Simulation summary

r2SCAN+U+rVV10 run on AuVI₆ in No. 12 finished: volume = 35.4 Å³ per atom
DFT (r2SCAN) run on Y₂VPt₉ in No. 123 finished: volume = 16.4 Å³ per atom
r2SCAN+U run on Ca₂HoUO₆ in No. 146 finished: volume = 14.6 Å³ per atom
DFT (r2SCAN) run on CrP in P63/mmc finished: volume = 14.6 Å³ per atom [expt.: CrP (Pnma): volume = 12.47 Å³/atom (diffraction)]
r2SCAN+rVV10 run on Cs₃AtO₄ in No. 44 finished: volume = 25.2 Å³ per atom
DFT (r2SCAN) run on Rb₂AgCuF₆ in No. 225 finished: volume = 15.2 Å³ per atom
DFT (r2SCAN) run on CaPtAl2Si in I4mm finished: volume = 18.5 Å³ per atom
DFT (r2SCAN) run on Sc10Sn4N3 in I4/mmm finished: volume = 18.8 Å³ per atom
DFT (r2SCAN) run on LaRuIrP₂ in No. 119 finished: volume = 18.0 Å³ per atom
DFT (r2SCAN) run on LaFe₁₀Si₂ in No. 71 finished: volume = 13.4 Å³ per atom
DFT (r2SCAN) run on BaHo₂ZnO₅ in No. 62 finished: volume = 13.6 Å³ per atom [expt.: volume = 13.87 Å³/atom (diffraction)]
r2SCAN+U run on Tl₂Co(SeO₄)₂·6H₂O in No. 14 finished: volume = 11.5 Å³ per atom
DFT (r2SCAN) run on SrPt₄B in No. 191 finished: volume = 16.7 Å³ per atom
DFT (r2SCAN) run on EuPtGa in No. 62 finished: volume = 20.7 Å³ per atom
DFT (r2SCAN) run on TbNi4B in P6/mmm finished: volume = 12.1 Å³ per atom
r2SCAN+rVV10 run on Cs2KTbCl6 in Fm-3m finished: volume = 34.1 Å³ per atom
r2SCAN+rVV10 run on Cs₄HgAs₂ in No. 166 finished: volume = 46.3 Å³ per atom
r2SCAN+rVV10 run on BaSr₂CaS₄ in No. 10 finished: volume = 27.6 Å³ per atom
DFT (r2SCAN) run on Ag₃SnF₈ in No. 21 finished: volume = 17.8 Å³ per atom
r2SCAN+rVV10 run on CsAgPSe3 in P21/c finished: volume = 29.4 Å³ per atom
DFT (r2SCAN) run on NaFeN in No. 14 finished: volume = 14.1 Å³ per atom
r2SCAN+rVV10 run on Ba2GaSbN in P21/m finished: volume = 28.5 Å³ per atom
DFT (r2SCAN) run on MgPd₆In₈ in No. 148 finished: volume = 19.8 Å³ per atom
r2SCAN+U run on maricite NaMnPO₄ finished: volume = 11.4 Å³ per atom [expt.: volume = 11.46 Å³/atom (diffraction)]
DFT (r2SCAN) run on Ag₂Pt₂O₇ in No. 227 finished: volume = 11.6 Å³ per atom
r2SCAN+rVV10 run on Sr2ScPaS6 in P21/c finished: volume = 24.5 Å³ per atom
DFT (r2SCAN) run on Ac₂Au₄ZnSi₃ in No. 115 finished: volume = 20.8 Å³ per atom
r2SCAN+rVV10 run on Rb₂AuSb in No. 63 finished: volume = 36.5 Å³ per atom
r2SCAN+rVV10 run on CaAl2I8 in C2/m finished: volume = 41.8 Å³ per atom
DFT (r2SCAN) run on BaAu₂As₂ in No. 12 finished: volume = 23.4 Å³ per atom
DFT (r2SCAN) run on Au₆AlGe in No. 139 finished: volume = 17.6 Å³ per atom
DFT (r2SCAN) run on Sr₃GeO₅ in No. 215 finished: volume = 16.6 Å³ per atom